CsHgCl3 (P32) / r2SCAN+rVV10 / hole mass (in the ab plane): 1.5 m_e / hole mass (along c): 1.2 m_e
Sn2SCl2 (P21/m) / r2SCAN+rVV10 / hole mass (at 14° from the normal to the ab plane): 1.8 m_e / hole mass (along b): 3.9 m_e / hole mass (at 14° from a): 8.2 m_e
PrNHCl (P63mc) / r2SCAN / hole mass (in the ab plane): 2.7 m_e / hole mass (along c): 5.8 m_e
CaBi2NiO6 (P21/c) / r2SCAN+U / hole mass (at 11° from the normal to the ab plane): 1.8 m_e / hole mass (along b): 3.8 m_e / hole mass (at 11° from a): 6.5 m_e
Cs8Ni3O8 (C2/m) / r2SCAN+U+rVV10 / hole mass (along b): 3.3 m_e
CsTlY2Se4 (P-6m2) / r2SCAN+rVV10 / hole mass (in the ab plane): 1.3 m_e / hole mass (along c): 0.37 m_e
Na2MgSn (P63/mmc) / r2SCAN / hole mass (in the ab plane): 0.35 m_e / hole mass (along c): 14 m_e
dolerophanite (copper oxysulfate) / r2SCAN / hole mass (at 8° from a): 17 m_e / hole mass (at 8° from the normal to the ab plane): 37 m_e / hole mass (along b): 40 m_e
NaCuSe2 (Pnnm) / r2SCAN / hole mass (along a): 1.4 m_e / hole mass (along b): 1.8 m_e / hole mass (along c): 1.9 m_e
tin monoselenide (SnSe) (R3m) / r2SCAN+rVV10 / hole mass (in the ab plane): 0.13 m_e / hole mass (along c): 0.11 m_e [measured: SnSe (orthorhombic Pnma (layered, black-phosphorus-like)): hole mass 0.2 m_e (Shubnikov-de Haas oscillations); SnSe (orthorhombic layered, Pnma): hole mass 0.24 m_e (along c, 77 K, ARPES)]
Ba6TeSe5 (C2/m) / r2SCAN+rVV10 / hole mass (at 9° from [10−1]): 0.81 m_e / hole mass (along b): 0.87 m_e / hole mass (at 9° from [101]): 0.88 m_e
TbDyNBrCl2 (C2/m) / r2SCAN+rVV10 / hole mass (along b): 0.84 m_e